{"compound": "Ga₂S₂Te", "space_group": "#139", "system": "constrained to the In₂S₂Te lattice", "method": "DFT-PBE", "density of states within about 0.2 eV of the Fermi level [states/eV per atom]": 0.938}
{"compound": "Sn₂Zn₃Ag₃", "space_group": "#25", "method": "DFT-r2SCAN", "lattice constant a [Å]": 4.423, "lattice constant b [Å]": 5.874, "lattice constant c [Å]": 5.763, "density [g/cm³]": 8.398, "mean distance to the nearest neighbour [Å]": 2.794}
{"compound": "wurtzite GaSb", "space_group": "P63mc", "method": "DFT-r2SCAN", "volume [Å³ per atom]": 28.7}
{"compound": "In₃Au₂Pd", "space_group": "#65", "system": "(100) plane strained biaxially by -3%, remaining dimensions unchanged", "method": "DFT-PBEsol", "mean in-plane stress, positive in tension [GPa]": -6.543}
{"compound": "PtSnS₃Se", "space_group": "#156", "method": "optB88-vdW", "volume [Å³ per atom]": 22.4}
{"compound": "GaKF₄", "space_group": "#119", "method": "DFT-r2SCAN", "volume [Å³ per atom]": 15.6, "observed": "GaKF4 (Pnma): volume = 14.56 Å³/atom (diffraction)"}
{"compound": "Pb2HfNbO6", "space_group": "P4/mmm", "method": "DFT-PBE", "volume [Å³ per atom]": 13.9}
{"compound": "HfCl₄", "space_group": "#13", "system": "uniaxially strained by -3% along [001], zero transverse strain", "method": "HSE06@PBE", "calculated smallest direct gap [eV]": 5.451}
{"compound": "Fe₂MnGe", "space_group": "#225", "method": "LAK", "remark": "not the ground state; doubtful: it includes the strain energy of another functional's geometry", "formation energy [eV per atom]": 0.31}
{"compound": "ScAlN2", "space_group": "P4/mmm", "method": "PET-OMat-S (machine-learned potential)", "lowest optical phonon at the zone centre (negative if imaginary) [cm⁻¹]": 148.6}
{"compound": "TiZr₂HfSe₈", "space_group": "#160", "method": "DFT-r2SCAN", "calculated band gap [eV]": 0.00}
{"compound": "NbO₂", "space_group": "#136", "system": "constrained to the VO₂ lattice", "method": "DFT-PBEsol", "density of states within about 0.2 eV of the Fermi level [states/eV per atom]": 0.498}